Simulation summary

Calculations on monoclinic Sn$_2$GeN$_4$ (space group P2$_1$/m, #11) with r²SCAN yield an E$_{form}$ of 0.12 eV/atom.
With PBE+U, we obtain for monoclinic NaAg$_2$VF$_6$ (space group P2$_1$/c, #14) a lattice constant a of 5.794 angstrom, a b-axis lattice constant of 5.868 angstrom, a c of 10.14 angstrom and a β (conventional cell) of 124.4 degrees.
With GW (G₀W₀@PBE), we obtain for cubic Cs$_2$PtH$_6$ (space group Fm-3m, #225) a calculated band gap of 6.14 eV.
With PBEsol, we obtain for rhombohedral CuGaCr$_2$Se$_6$ (space group R3, #146) an atomic volume of 19.3 Å3/atom.
With EAM (force field), we obtain for trigonal NiAl$_2$ (space group P-3m1, #164) (uniaxial strain ∥ [0001]: -2.4%) a lowest optical phonon frequency at Γ (imaginary shown as negative) of 165.6 cm^-1.
Calculations on NaC (space group I41/acd) with PET-OMAD-S (machine-learned potential) yield an atomic volume of 17.7 Å3/atom. Measurements on it find a volume of 18.29 Å³/atom (diffraction).
With PBEsol, we obtain for monoclinic magnesium metasilicate (space group C2/m, #12) (remark: doubtful: it includes the strain energy of another functional's geometry) an E$_{form}$ of -2.79 eV/atom. In experiments on MgSiO3 (orthoenstatite, Pbca), the formation enthalpy is -1546.3 kJ/mol (298 K, calorimetry).
With r²SCAN, we obtain for Pt3Ni3GeSi2 (space group I-4m2) a N(E) within ~0.2 eV of E$_F$ of 0.297 states/eV per atom.
Calculations on rhombohedral In$_4$Ga$_3$As$_7$ (space group R3m, #160) ((0001) in-plane biaxial strain of -1%) with SevenNet-l3i5+D3(BJ) (machine-learned potential) yield an E(ε) − E(0) of 1.707 meV/atom and an average in-plane normal stress (+ tensile, − compressive) of -1.062 GPa.
With PBE+D3(BJ), we obtain for Sn4S3SeTe4 (space group P3m1) (+1.8% shear strain between [11-20] and [1-100]) (remark: doubtful: the average over energy may be far from the value at the Fermi level itself, and can even change the other way) a N(E) within ~0.4 eV of E$_F$ of 0.395 states/eV per atom.
With r²SCAN, we obtain for CaNiP2O7 (space group P-1, #2) a magnetic moment of 0.18 Bohr magnetons per atom.
Calculations on hcp Ni (space group P63/mmc) (spins alternating (0001) planes) with PBE (remark: doubtful: it includes the strain energy of another functional's geometry) yield a ΔE relative to the ferromagnetic (FM) start of 57.89 meV per Ni atom.
Calculations on hexagonal copper indium sulfide (space group P6$_3$/mmc, #194) with r2SCAN+D4 yield a Hill-averaged shear modulus G$_H$ of 13.82 GPa, a polycrystalline Young's modulus (Hill) of 38.88 GPa, a C$_{11}$ of 85.75 GPa, a C$_{12}$ of 37.88 GPa and a C$_{13}$ of 52.42 GPa.
Calculations on HfZrMo4 (space group F-43m) (at 10 GPa) with BLYP yield a N(E) within ~0.2 eV of E$_F$ of 0.553 states/eV per atom.
With PBE, we obtain for tetragonal lanthanum aluminate (space group I4/mcm, #140) a mass per unit volume of 6.381 g cm⁻³, an average nearest-neighbor distance of 2.042 angstrom, a lattice constant a of 5.387 angstrom, a c of 7.672 angstrom and an average distance from the La site to its 4 nearest neighbors of 2.533 angstrom. When LaAlO3 (pseudocubic perovskite, R-3c) is measured, the density is 6.51 g/cm³ (single crystal, 298 K).
With PBE, we obtain for rhombohedral Ag$_2$BrI (space group R3m, #160) an atomic volume of 34.0 Å3/atom.